First-principles data

* cubic Cd6TiO8 (Fm-3m): PET-MAD-S 1.6 (machine-learned potential) volume per atom 13.3 Å³/atom
* tetragonal Ti2Cr2FeBi2 (I4/m): GGA-PBE volume per atom 18.3 Å³/atom
* monoclinic TeAsCl (C2/m): r2SCAN+D3(BJ) volume per atom 26.7 Å³/atom
* orthorhombic Cu2CrSiSe4 (Pmn21), biaxially strained by +3.6% in the (100) plane: r²SCAN volume per atom 22.2 Å³/atom
* trigonal Sc2In3YN6 (P3m1): HSE volume per atom 12.4 Å³/atom
* Tl2CoSnTe4 (I-42m): r²SCAN volume per atom 32.6 Å³/atom
* rhombohedral CS14 (R-3m): SevenNet-l3i5+D3(BJ) (machine-learned potential) volume per atom 24.3 Å³/atom [expt.: volume 25.30 Å³/atom (diffraction)]
* tetragonal Sr2Cu2ZnO2S2 (I4/mmm): GGA-PBEsol volume per atom 15.2 Å³/atom
* SbSe2 (C2/m), +2% biaxial strain in the (001) plane: r2SCAN+D3(BJ) volume per atom 27.9 Å³/atom
* monoclinic GaBAs2 (Cm): GGA-PBEsol volume per atom 17.9 Å³/atom
* Mg2HgS2Te (I-4m2): GGA-PBEsol (remark: doubtful) volume per atom 26.7 Å³/atom
* orthorhombic FePtNi14 (Amm2), biaxially strained by -0.75% in the (100) plane: r²SCAN volume per atom 10.9 Å³/atom
* tetragonal Sc4RuAg3 (P4/mmm): revTPSS volume per atom 18.6 Å³/atom
* monoclinic HfV2SnS8 (P2/m), ferromagnetically ordered: r2SCAN+D3(BJ) volume per atom 20.2 Å³/atom
* rhombohedral Pb5Sn2Se2Te5 (R3m), at a pressure of 3 GPa: SevenNet-l3i5 (machine-learned potential) volume per atom 31.0 Å³/atom
* hexagonal Al4SiC4 (P63mc), at a pressure of 4.5 GPa: HSE volume per atom 10.9 Å³/atom [expt.: Al4SiC4 (P63mc) at ambient pressure: volume 11.20 Å³/atom (298 K, diffraction)]
* monoclinic C12F8N4S2 (C2/m): r2SCAN+D3(BJ) volume per atom 12.7 Å³/atom
* Li9BiSb2 (Immm), -0.75% biaxial strain in the (001) plane: SevenNet-l3i5 (machine-learned potential) volume per atom 17.9 Å³/atom
* tetragonal HgSnN2 (I-42d): optB88-vdW volume per atom 16.7 Å³/atom
* monoclinic Li2CdSiSe3Te (Cm), at a pressure of 0.5 GPa: HSE volume per atom 25.1 Å³/atom
* orthorhombic Li8SnPbO8 (Amm2): GGA-PBEsol volume per atom 10.7 Å³/atom
* hexagonal HfZr5N6 (P-62m): HISS+SOC volume per atom 13.0 Å³/atom
* rhombohedral Mg7S5SeTe (R3m): r²SCAN volume per atom 24.5 Å³/atom
* brookite titania (Pbca), biaxially strained by -0.75% in the (001) plane: GFN1-xTB (tight binding) volume per atom 9.5 Å³/atom [expt.: unstrained TiO2 (Pbca): volume 10.72 Å³/atom (diffraction)]
* monoclinic Na2SiSe3 (P21/c): r²SCAN volume per atom 26.2 Å³/atom
* tetragonal YMnFeGe2 (I-4m2), biaxially strained by +0.75% in the (001) plane: r²SCAN (remark: doubtful) volume per atom 17.5 Å³/atom
* rhombohedral Hf3Ru4Sb (R-3m): GGA-PBEsol volume per atom 16.4 Å³/atom
* Au2ZnGeS4 (Pmn21): HSE volume per atom 22.6 Å³/atom
* Ti5C2N3 (Immm): SevenNet-0 (machine-learned potential) volume per atom 9.8 Å³/atom
* Na3VTe4 (I-43m): GGA-PBEsol volume per atom 29.3 Å³/atom
* trigonal WSSe (P-3m1): PET-OMAD-S+D3(BJ) (machine-learned potential) volume per atom 17.7 Å³/atom
* Ba2ZnO3 (Immm), -1% uniaxial strain along [100]: PBEsol+D3(BJ) volume per atom 16.7 Å³/atom [expt.: unstrained Ba2ZnO3 (C2/c): volume 17.36 Å³/atom (diffraction)]